Simulation summary

compound	symmetry	case	experimental value	functional	remark	V/N [Å3/atom]
Pb2TiSnO6	P4mm	+1% uniaxial strain along [110]	-	DFT (LDA)	doubtful: it relaxed to a cell whose proportions differ from the given one's by over 8%	13
monoclinic ordered Ta0.25Nb0.75N	Pm	uniaxial strain ∥ [010]: -1%	-	PET-OMat-S (machine-learned potential)	-	13
tetragonal ZrO2	P4_2/nmc	uniaxial strain ∥ [110]: +0.75%	unstrained ZrO2 (P42/nmc): volume = 11.13 Å³/atom (diffraction)	PET-OMAD-S (machine-learned potential)	-	11
RuN	P-62m	-	-	PET-OMat-S (machine-learned potential)	-	11
rhombohedral Au5Bi	R32	-	-	DFT-PBE	-	20
monoclinic Ag2PbO2	C2/c	+1.5% (001) biaxial strain	unstrained Ag2PbO2 (C2/c): volume = 17.34 Å³/atom (diffraction)	vdW-DF-cx	-	17
orthorhombic Mg2La	Cmcm	-	Mg2La (Fd-3m): volume = 28.49 Å³/atom (295 K, diffraction)	DFT-PBE	-	28
Li2F	P-3m1	-	-	DFT-PBEsol	-	12
delta-WN	-	-	volume = 10.23 Å³/atom (diffraction)	DFT-r2SCAN	-	10
hexagonal TiS	P6_3mc	-	TiS (R-3m): volume = 14.86 Å³/atom (diffraction)	MACE-MPA-0 (machine-learned potential)	-	19
orthorhombic Al4HfTiO10	Amm2	-2.4% (001) biaxial strain	-	DFT-r2SCAN	-	10
hexagonal ordered Sn0.5Si0.5O2	P-6m2	-	-	DFT-PBE	-	23